Computed values

HSE gives tetragonal Cu2FeBr4 (copper iron bromide) (I-42m, No. 121) a calculated Eg^dir of 2.70 eV.
HSE gives Nb2Ni3S8 (Pbam) a calculated Eg^dir of 1.05 eV and a calculated fundamental gap including spin–orbit effects of 0.83 eV.
HSE gives monoclinic UO2(C2O4)·3H2O (P21/c, No. 14) a calculated Eg^dir of 4.33 eV, a calculated fundamental gap including spin–orbit effects of 4.08 eV and a calculated direct gap Eg,dir with spin-orbit coupling included of 4.08 eV.
HSE predicts that Na2TlNpBr6 (R3) has a calculated Eg^dir of 3.80 eV.
HSE predicts that orthorhombic KAuH2 (potassium gold hydride) (Pnma, No. 62) has a calculated Eg^dir of 3.43 eV, a calculated fundamental gap including spin–orbit effects of 2.92 eV and a calculated direct gap Eg,dir with spin-orbit coupling included of 3.27 eV.
HSE predicts that rhombohedral Ti(SeO3)2 (R3, No. 146) has a calculated Eg^dir of 4.11 eV and a calculated fundamental gap including spin–orbit effects of 3.78 eV.
HSE gives monoclinic FeInGaF6 (iron indium gallium fluoride) (C2, No. 5) a calculated Eg^dir of 3.84 eV.
HSE gives KCa3SbO6 (R-3c) a calculated Eg^dir of 4.93 eV, a calculated fundamental gap including spin–orbit effects of 4.81 eV and a calculated direct gap Eg,dir with spin-orbit coupling included of 4.93 eV.
HSE gives trigonal Rb3TlPu2O9 (rubidium thallium plutonium oxide) (P-3m1, No. 164) a calculated Eg^dir of 1.81 eV.
HSE gives rhombohedral Fe3NbV2(PO4)6 (R3, No. 146) a calculated Eg^dir of 1.63 eV.
HSE gives triclinic C12H10Cl2HgN2 (P-1, No. 2) a calculated Eg^dir of 2.93 eV, a calculated fundamental gap including spin–orbit effects of 2.91 eV and a calculated direct gap Eg,dir with spin-orbit coupling included of 2.93 eV.
HSE gives tetragonal CuMn2InSe4 (copper manganese indium selenide) (I-42m, No. 121) a calculated Eg^dir of 1.94 eV.
GW (G0W0@r²SCAN) predicts that Ba2InOsO6 (Fm-3m) has a calculated Eg^dir of 2.50 eV, a QP renormalization factor Z_VBM of 0.75 and a Z_CBM of 0.76.
HSE predicts that Li3Y2ScS6 (C2/m) has a calculated Eg^dir of 3.30 eV and a calculated fundamental gap including spin–orbit effects of 2.79 eV.
HSE predicts that monoclinic Ca2UPuN4 (calcium uranium plutonium nitride) (P2/m, No. 10) has a calculated Eg^dir of 0.55 eV.
HSE gives monoclinic Li5CuS3 (lithium copper sulfide) (C2/c, No. 15) a calculated Eg^dir of 3.46 eV and a calculated fundamental gap including spin–orbit effects of 3.45 eV.
r²SCAN+rVV10 gives NaNbTe2 (P63/mmc) a calculated Eg^dir of 1.00 eV and a calculated fundamental gap including spin–orbit effects of 0.61 eV.
HSE predicts that triclinic V4O5F7 (P1, No. 1) has a calculated Eg^dir of 2.59 eV.
HSE gives monoclinic La2PdPtO6 (lanthanum palladium platinum oxide) (C2/m, No. 12) a calculated Eg^dir of 2.33 eV, a calculated fundamental gap including spin–orbit effects of 2.36 eV and a calculated direct gap Eg,dir with spin-orbit coupling included of 2.36 eV.
Experimentally, LaWN3 (R3c) has a smallest direct gap of 2.2 eV (powder) and a band gap of 1.2 eV (powder). HSE predicts that LaWN3 (Ama2) has a calculated Eg^dir of 2.32 eV, a calculated fundamental gap including spin–orbit effects of 2.32 eV and a calculated direct gap Eg,dir with spin-orbit coupling included of 2.32 eV.
r²SCAN+rVV10 gives PdIBr (P21/c) a calculated Eg^dir of 0.96 eV and a calculated fundamental gap including spin–orbit effects of 0.93 eV.
r²SCAN+rVV10 gives Na2SnGeSe4 (Pmn21) a calculated Eg^dir of 1.56 eV and a calculated fundamental gap including spin–orbit effects of 1.41 eV.
When PbV2O6 (Pnma) is measured, the band gap is 2.6 eV. HSE predicts that monoclinic PbV2O6 (lead vanadium oxide) (C2/m, No. 12) has a calculated Eg^dir of 3.39 eV, a calculated fundamental gap including spin–orbit effects of 3.31 eV and a calculated direct gap Eg,dir with spin-orbit coupling included of 3.33 eV.
HSE gives C2H8B2F6LiNO (Cmcm) a calculated Eg^dir of 9.01 eV and a calculated fundamental gap including spin–orbit effects of 9.01 eV.